Simulation summary

Ru2CoNi (Pmmm), (110) surface, 8.4 Å film by GGA-PBE -> work function 4.94 eV
Ni3Te2 (P21/m), (010) surface, 5.7 Å film by r²SCAN -> work function 4.71 eV
(110) RhPt surface (P4/mmm), thickness t = 5.8 Å by revPBE -> work function 5.21 eV
(001) ZnSnSb2 surface (P-4m2), thickness t = 4.7 Å by GGA-PBEsol -> work function 4.66 eV
CaAlSi, (11-20) film, about 10 Å thick (on the ordered crystal's own axes), with Ba for the outermost Ca by MS2 -> work function 3.27 eV
(100) LaTe2 surface (Pma2), thickness t = 20.3 Å by GGA-PBEsol -> work function 4.46 eV
black As, 2D form, 5L by PBEsol+D3(BJ) -> work function 4.37 eV [expt.: As (R-3m): work function 4.72 eV (photoelectric)]
CdNiTiTe4, neutral vacant cadmium site (Va_Cd) in a sheet, 28-atom host supercell by GGA-PBE (remark: doubtful) -> work function 4.62 eV
Cu2TlSe2 (I4/mmm), (100) surface, 7.6 Å film by GGA-PBEsol -> work function 5.03 eV
(010) HfCoNiSi2 surface (C2/m), thickness t = 3.7 Å by r²SCAN -> work function 4.75 eV
(001) B1 InP surface, thickness t = 8.3 Å by GGA-PBE -> work function 4.77 eV [expt.: InP (zincblende, F-43m): work function 4.65 eV (5e+15 carriers per cm³, 300 K, n-type, photoemission)]
(001) CrB-type CaSi surface (Cmcm), thickness t = 11.7 Å by revPBE -> work function 3.21 eV
(11-20) La2CoNi surface (R3m), thickness t = 6.0 Å by GGA-PBE (remark: doubtful: the cell's symmetry or starting geometry may have kept it from a lower structure) -> work function 3.06 eV
RuWO5 (Amm2), (010) surface, 7.8 Å film by DFT-LDA -> work function 5.59 eV
(100) NaAlGe surface (P4/nmm), thickness t = 10.5 Å by GGA-PBE -> work function 3.51 eV
(110) Ti2MoAl surface (Fm-3m), thickness t = 4.4 Å by GGA-PBE -> work function 4.19 eV
(11-20) hexagonal LuSi2 surface, thickness t = 6.1 Å by GGA-PBEsol -> work function 4.15 eV
AuCuSn2 (Imm2), (010) surface, 15.8 Å film by GGA-PBEsol -> work function 4.53 eV
(100) Ni2Cu3 surface (C2/m), thickness t = 10.8 Å by DFT-LDA (remark: doubtful) -> work function 4.88 eV
GaSe (P63/mmc), (11-20) surface, 13.4 Å film by PW91 -> work function 4.88 eV [expt.: GaSe (P-6m2): work function 5.2 eV (ultraviolet photoemission in ultrahigh vacuum)]
NaLiGaH2, (110) thin film, thickness t ≈ 8 Å (ordered-cell indices), Rb substitution at the outermost Na sites by rev-vdW-DF2 -> work function 1.47 eV
(110) body-centered cubic Sr surface, thickness t = 13.2 Å by PW91 -> work function 2.62 eV [expt.: Sr (Fm-3m): work function 2.76 eV]
Zn, (10-10) thin film, ~11 Å thick, outermost Zn replaced by Mg by GGA-PBEsol -> work function 3.78 eV
(100) FeB-type TiSi surface, thickness t = 9.6 Å by DFT-LDA -> work function 3.25 eV
(11-20) CoCu surface (P-6m2), thickness t = 8.6 Å by GGA-PBE -> work function 3.92 eV
(010) Mo2GeSi3 surface (Amm2), thickness t = 6.8 Å by r²SCAN -> work function 4.19 eV
(010) Mo3WSi8 surface (Immm), thickness t = 7.8 Å by GGA-PBEsol -> work function 4.50 eV
(010) HfZr2CN2 surface (Imm2), thickness t = 6.9 Å by GGA-PBE -> work function 2.55 eV
(001) rock-salt LaTe surface, thickness t = 19.5 Å by RPBE -> work function 2.89 eV
TaW (Cmmm), (010) surface, 13.9 Å film by GGA-PBE -> work function 4.78 eV
TiSe2, 2D form by GGA-PBEsol -> work function 5.41 eV
TaNbC (P3m1), (11-20) surface, 7.8 Å film by r²SCAN -> work function 3.46 eV